{"compound": "FeCo5Au2N2", "space_group": "I4/mmm", "method": "PET-OMat-S (machine-learned potential)", "mean atomic volume [Å³/atom]": 11.3}
{"compound": "LiAuSe", "space_group": "Cmcm", "method": "r2SCAN", "mean atomic volume [Å³/atom]": 24.8}
{"compound": "Pt4GeTe5", "space_group": "R-3m", "method": "PBEsol", "mean atomic volume [Å³/atom]": 21.5}
{"compound": "Ta4V6GeSi", "space_group": "P-3m1", "method": "r2SCAN", "mean atomic volume [Å³/atom]": 14.8}
{"compound": "CuNi4Al5", "space_group": "P3m1", "system": "at 2 GPa", "method": "SOGGA", "mean atomic volume [Å³/atom]": 12.4}
{"compound": "zinc oxide (ZnO)", "space_group": "R3m", "system": "-2% biaxial strain in the (10-10) plane", "method": "Tersoff (force field)", "mean atomic volume [Å³/atom]": 11.6, "observed": "unstrained ZnO (P63mc): volume 11.90 Å³/atom (293 K, diffraction)"}
{"compound": "Y2Co2CIn2", "space_group": "C2/m", "system": "at 5 GPa", "method": "PBEsol", "mean atomic volume [Å³/atom]": 17.2}
{"compound": "Zn3HgCd6S2Te8", "space_group": "P1", "method": "HSE06", "mean atomic volume [Å³/atom]": 31.1}